Computed values

When RbLiTlSb [R3m] is calculated with AM05, the elastic stiffness coefficient c$_{13}$ is 8.48 GPa, the elastic stiffness coefficient c$_{33}$ is 17.34 GPa, the elastic stiffness coefficient c$_{44}$ is 6.94 GPa, the Poisson's ratio (Hill) is 0.262, the polycrystalline longitudinal sound velocity is 2.302 km s⁻¹ and the transverse sound velocity v$_{t}$ of the polycrystalline aggregate is 1.308 km s⁻¹.

When the beryllium cadmium zinc sulfide BeCdZnS$_{3}$ [Cm, monoclinic] is calculated with r²SCAN, the min. optical phonon freq. at Γ (imag. as negative) is 70.42 cm-1, the average high-frequency dielectric constant is 5.362 and the directionally averaged long-wavelength refractive index is 2.316.

When SrCuAgGeS$_{3}$Se [P1, triclinic] (at 4 GPa) is calculated with HSE06 (remark: doubtful: this method may have relaxed the cell to another structure than the given one), the atomic volume is 20.8 Å^3/atom.

We ran HSE06+BSE on double perovskite Ba$_{2}$ScNbO$_{6}$ [Fm$\bar{3}$m, cubic] (at 4 GPa) and found that its E$_{B}$ of the lowest-lying direct exciton is 0.505 eV and its refractive index at λ = 589 nm from the Bethe–Salpeter equation is 2.332.

When LiCd$_{2}$InTeSe$_{3}$ [Cm, monoclinic] is calculated with PET-MAD-S 1.6+D3(BJ) (machine-learned potential), the modulus of rigidity (Hill average) is 14.27 GPa, the Young's modulus (Voigt–Reuss–Hill average) is 38.13 GPa, the maximum zone-centre phonon frequency ω$_{max}$ of the modelled cell is 350.8 cm-1, the E$_{mix}$ (ref. LiCd$_{2}$InTe$_{4}$ and LiCd$_{2}$InSe$_{4}$, both I$\bar{4}$2m) is 8.021 meV/atom, the Poisson's ratio (Hill) is 0.336 and the polycrystalline longitudinal sound velocity is 3.338 km s⁻¹.

Measurements on CrSi2 (P6422) find a volume of 12.02 Å³/atom (diffraction). We ran LAK on chromium disilicide [I4/mmm, tetragonal] and found that its atomic volume is 11.8 Å^3/atom.

We ran MACE-MPA-0 (machine-learned potential) on the Hf-Au compound HfAu [P4/nmm, tetragonal] (on the lattice of TaAu) (remark: without LO-TO splitting) and found that its highest Γ-point phonon frequency is 180 cm-1.

When ScSb$_{2}$S$_{4}$Br [C2/m, monoclinic] is calculated with PBEsol (remark: doubtful: it relaxed to a cell whose proportions differ from the given one's by over 8%), the min. optical phonon freq. at Γ (imag. as negative) is 51.14 cm-1.

When Cd$_{3}$Be$_{3}$Se$_{5}$Te [P3m1, trigonal] is calculated with r²SCAN+SOC (remark: doubtful: it includes the strain energy of another functional's geometry), the formation energy is -0.67 eV/atom.

When the potassium molybdenum fluoride K$_{2}$MoF$_{5}$ [P4/mmm, tetragonal] is calculated with DSH (remark: not the ground state), the largest atomic spin magnetic moment is 2.657 μB.

When GeVTe3 [R-3] is calculated with rVV10, the magnetic moment per atom is 0.40 μB/atom.

When the cesium calcium arsenide CsCaAs [P4/nmm, tetragonal] is calculated with HSE06, the calculated band gap is 2.18 eV.